{"compound": "CsCl-type ZrRh", "method": "DFT-PBEsol", "lattice parameter a [Å]": 3.254, "volumetric mass density [g cm⁻³]": 9.358, "mean NN distance [Å]": 2.818, "lab value": "a = 3.295 Å (diffraction)"}